First-principles data

Formula; Space group; Case; Method; Remark; Result; measured
Sr2CrReO6; Fm-3m; -; PW91; doubtful; net magnetization 0.10 μB per atom; Sr2CrReO6 (Fm-3m): saturation moment per atom 0.129 μB (film, magnetometry)
W2RhCo5; Amm2; +2% biaxial strain in the (100) plane; PBEsol; -; net magnetization 0.19 μB per atom; -
cubic SnBaO₃; Pm3̄m; relaxed from R3m; PBE; doubtful: it includes the strain energy of another functional's geometry; ΔE (vs. Pm3̄m phase) 0.02 meV atom⁻¹; -
Nb₂CN; R3̄m; -; PBE; -; N(E) within ~0.2 eV of EF 0.435 states/eV per atom; -